When NbAu4 [I4/m] (-0.8% uniaxial strain along [001]) is calculated with r2SCAN, the a is 6.430 Å, the c-axis lattice parameter is 4.204 Å, the density ρ is 16.83 g/cm³, the mean nearest-neighbor separation is 2.854 Å, the shortest Au–neighbor distance in the first coordination shell is 2.852 Å and the longest Au–neighbour distance in the first coordination sphere is 2.964 Å.
We ran r2SCAN on BaRuAs [P4/nmm, #129] (+2% biaxial strain in the (001) plane) and found that its a is 4.283 Å, its c-axis lattice parameter is 9.793 Å, its density ρ is 5.793 g/cm³, its mean nearest-neighbor separation is 2.773 Å, its shortest Ru–neighbor distance in the first coordination shell is 2.459 Å and its longest Ru–neighbour distance in the first coordination sphere is 2.459 Å.
We ran r2SCAN on Cs4Cu3Ag [Pmm2, #25] and found that its a is 4.744 Å, its lattice parameter b is 5.416 Å, its c-axis lattice parameter is 12.39 Å, its density ρ is 4.330 g/cm³, its mean nearest-neighbor separation is 2.988 Å and its average distance from Cs to its 2 nearest neighbors is 3.485 Å.
When WP2 [Cmc21] (+2% biaxial strain in the (001) plane) is calculated with r2SCAN, the a is 3.245 Å, the lattice parameter b is 11.40 Å, the c-axis lattice parameter is 4.928 Å, the density ρ is 8.957 g/cm³, the mean nearest-neighbor separation is 2.280 Å and the shortest P–neighbor distance in the first coordination shell is 2.167 Å. Experimentally, WP2 (orthorhombic Cmc2_1, Cmc21) has a = 3.164, c = 4.98 Å (powder X-ray diffraction, on the paper's own axes). Experimentally, unstrained WP2 (MoP2 type, Cmc21) has a density of 9.17 g/cm³.
When ZrNiSi [I4/mmm] is calculated with r2SCAN, the a is 3.736 Å, the c-axis lattice parameter is 12.96 Å, the density ρ is 6.536 g/cm³ and the mean nearest-neighbor separation is 2.488 Å.
We ran HSE06 on BaAuH3 [R3m, #160] and found that its a is 5.858 Å, its c-axis lattice parameter is 8.303 Å, its density ρ is 6.809 g/cm³ and its mean nearest-neighbor separation is 1.933 Å.
We ran r2SCAN on Ag7Sn [Fm-3m, #225] (+1.5% biaxial strain in the (111) plane) and found that its a is 8.370 Å, its density ρ is 9.903 g/cm³, its mean nearest-neighbor separation is 2.933 Å, its shortest Ag–neighbor distance in the first coordination shell is 2.933 Å, its longest Ag–neighbour distance in the first coordination sphere is 2.985 Å and its relative change in the (111) interplanar spacing is -1.135 %.
We ran r2SCAN on Mg4IrCu [I422, #97] and found that its a is 6.335 Å, its c-axis lattice parameter is 5.375 Å, its density ρ is 5.435 g/cm³ and its mean nearest-neighbor separation is 2.690 Å.
We ran r2SCAN on ordered BeZn0.5Hg0.5S2 [P-42m, #111] (+1% biaxial strain in the (001) plane) and found that its a is 5.249 Å, its c-axis lattice parameter is 5.340 Å, its density ρ is 4.652 g/cm³, its mean nearest-neighbor separation is 2.231 Å, its shortest Zn–neighbor distance in the first coordination shell is 2.351 Å and its longest Zn–neighbour distance in the first coordination sphere is 2.351 Å.
We ran r2SCAN on GaAl2Sb3 [P3m1, #156] (at 8 GPa) and found that its a is 4.201 Å, its c-axis lattice parameter is 10.29 Å, its density ρ is 5.165 g/cm³, its mean nearest-neighbor separation is 2.569 Å, its shortest Al–neighbor distance in the first coordination shell is 2.573 Å and its longest Al–neighbour distance in the first coordination sphere is 2.581 Å.
We ran PBEsol on Cd3HgSn4S4 [Cm] (+1% uniaxial strain along [001]) and found that its a is 11.97 Å, its lattice parameter b is 7.913 Å, its c-axis lattice parameter is 7.299 Å, its density ρ is 6.512 g/cm³, its mean nearest-neighbor separation is 2.677 Å and its shortest Cd–neighbor distance in the first coordination shell is 2.713 Å.
When ordered Mg0.6Zn0.4O [R-3m, #166] (-0.8% biaxial strain in the (0001) plane) is calculated with r2SCAN, the a is 2.970 Å, the c-axis lattice parameter is 36.69 Å, the density ρ is 5.043 g/cm³, the mean nearest-neighbor separation is 2.095 Å, the shortest O–neighbor distance in the first coordination shell is 2.084 Å and the longest O–neighbour distance in the first coordination sphere is 2.132 Å.
When Zr3AgZn2 [P4/mmm, #123] (+0.8% biaxial strain in the (001) plane) is calculated with r2SCAN, the a is 3.310 Å, the c-axis lattice parameter is 10.40 Å, the density ρ is 7.465 g/cm³, the mean nearest-neighbor separation is 2.890 Å, the shortest Ag–neighbor distance in the first coordination shell is 2.986 Å and the longest Ag–neighbour distance in the first coordination sphere is 3.510 Å.
When TiNb3 [Fm-3m, #225] is calculated with r2SCAN, the a is 6.572 Å, the density ρ is 7.643 g/cm³ and the mean nearest-neighbor separation is 2.846 Å.
We ran r2SCAN on GaAlAs2 [P3m1] (+1% biaxial strain in the (0001) plane) and found that its a is 4.040 Å, its c-axis lattice parameter is 6.564 Å, its density ρ is 4.413 g/cm³, its mean nearest-neighbor separation is 2.467 Å, its shortest Al–neighbor distance in the first coordination shell is 2.466 Å and its longest Al–neighbour distance in the first coordination sphere is 2.471 Å.
When AgPdIn2Bi2 [F222, #22] is calculated with r2SCAN, the a is 5.798 Å, the lattice parameter b is 9.863 Å, the c-axis lattice parameter is 9.913 Å, the density ρ is 10.10 g/cm³ and the mean nearest-neighbor separation is 2.965 Å.
When In2AlAs2Sb [Cm, #8] is calculated with r2SCAN, the a is 14.32 Å, the lattice parameter b is 4.312 Å, the c-axis lattice parameter is 6.103 Å, the density ρ is 5.132 g/cm³, the mean nearest-neighbor separation is 2.565 Å and the ∠(a, c) of the conventional cell is 114.9 °.
We ran r2SCAN on CoPdGe4 [R-3m, #166] (-1% biaxial strain in the (0001) plane) and found that its a is 4.000 Å, its c-axis lattice parameter is 21.18 Å, its density ρ is 7.739 g/cm³, its mean nearest-neighbor separation is 2.445 Å, its shortest Co–neighbor distance in the first coordination shell is 2.398 Å and its longest Co–neighbour distance in the first coordination sphere is 2.452 Å.
We ran PBEsol on LaZn2GaAl [Imm2, #44] and found that its a is 4.203 Å, its lattice parameter b is 4.215 Å, its c-axis lattice parameter is 10.79 Å, its density ρ is 6.367 g/cm³ and its mean nearest-neighbor separation is 2.638 Å.
We ran r²SCAN+rVV10 on PbFe2I6 [C2/m, #12] and found that its a is 17.75 Å, its lattice parameter b is 4.205 Å, its c-axis lattice parameter is 8.796 Å, its density ρ is 5.594 g/cm³, its mean nearest-neighbor separation is 2.858 Å and its ∠(a, c) of the conventional cell is 102.4 °.
When WV2 [I41/amd, #141] is calculated with r2SCAN, the a is 4.922 Å, the c-axis lattice parameter is 6.963 Å, the density ρ is 11.25 g/cm³, the mean nearest-neighbor separation is 2.603 Å and the average distance from W to its 16 nearest neighbors is 2.918 Å.
When Ti3MnFe2 [P4/mmm, #123] is calculated with r2SCAN, the a is 2.949 Å, the c-axis lattice parameter is 8.909 Å, the density ρ is 6.649 g/cm³, the mean nearest-neighbor separation is 2.555 Å, the shortest Mn–neighbor distance in the first coordination shell is 2.574 Å and the longest Mn–neighbour distance in the first coordination sphere is 2.574 Å.
When B7N5P2 [I-4m2, #119] is calculated with r2SCAN, the a is 2.750 Å, the c-axis lattice parameter is 27.37 Å, the density ρ is 3.333 g/cm³, the mean nearest-neighbor separation is 1.659 Å, the shortest N–neighbor distance in the first coordination shell is 1.625 Å and the longest N–neighbour distance in the first coordination sphere is 1.628 Å.
When InGa6P5As2 [R3m, #160] (-1.5% uniaxial strain along [11-20]) is calculated with HSE06, the a is 3.945 Å, the c-axis lattice parameter is 68.14 Å, the density ρ is 4.591 g/cm³, the mean nearest-neighbor separation is 2.393 Å, the shortest As–neighbor distance in the first coordination shell is 2.421 Å and the longest As–neighbour distance in the first coordination sphere is 2.529 Å.
We ran r2SCAN on InGa6P7 [R3m, #160] and found that its a is 3.898 Å, its c-axis lattice parameter is 67.04 Å, its density ρ is 4.234 g/cm³, its mean nearest-neighbor separation is 2.369 Å, its shortest Ga–neighbor distance in the first coordination shell is 2.347 Å and its longest Ga–neighbour distance in the first coordination sphere is 2.380 Å.
We ran r2SCAN on Y2AsN [P4/mmm, #123] (at 10 GPa) and found that its a is 3.729 Å, its c-axis lattice parameter is 5.308 Å, its density ρ is 6.001 g/cm³, its mean nearest-neighbor separation is 2.637 Å, its shortest As–neighbor distance in the first coordination shell is 2.637 Å and its longest As–neighbour distance in the first coordination sphere is 2.654 Å.
When ordered Na0.5Cs0.5SrCl3 [R3, #146] is calculated with r2SCAN, the a is 7.597 Å, the c-axis lattice parameter is 19.87 Å, the density ρ is 2.728 g/cm³ and the mean nearest-neighbor separation is 2.922 Å.
When LaYRhNi [Amm2] is calculated with r2SCAN, the a is 4.194 Å, the lattice parameter b is 3.873 Å, the c-axis lattice parameter is 10.76 Å, the density ρ is 7.403 g/cm³ and the mean nearest-neighbor separation is 2.817 Å.
When Cu2InAlO4 [C2/m] is calculated with r2SCAN, the a is 11.52 Å, the lattice parameter b is 3.053 Å, the c-axis lattice parameter is 5.414 Å, the density ρ is 5.865 g/cm³, the mean nearest-neighbor separation is 1.888 Å and the ∠(a, c) of the conventional cell is 98.21 °.
We ran r2SCAN on HfRuIrAl [F-43m, #216] (-1% uniaxial strain along [111]) and found that its a is 6.232 Å, its density ρ is 13.69 g/cm³, its mean nearest-neighbor separation is 2.673 Å, its shortest Al–neighbor distance in the first coordination shell is 2.671 Å, its longest Al–neighbour distance in the first coordination sphere is 2.708 Å and its mean transverse strain ε_trans is 0.269 %.
When ZrTaAlC [P63mc, #186] is calculated with r2SCAN, the a is 3.178 Å, the c-axis lattice parameter is 14.30 Å, the density ρ is 8.258 g/cm³, the mean nearest-neighbor separation is 2.383 Å and the minimum nearest-neighbour distance for Al is 2.882 Å.
When Ba2Ca2As2O [I4/mmm] is calculated with PBEsol, the a is 4.664 Å, the c-axis lattice parameter is 16.84 Å, the density ρ is 4.721 g/cm³ and the mean nearest-neighbor separation is 2.710 Å.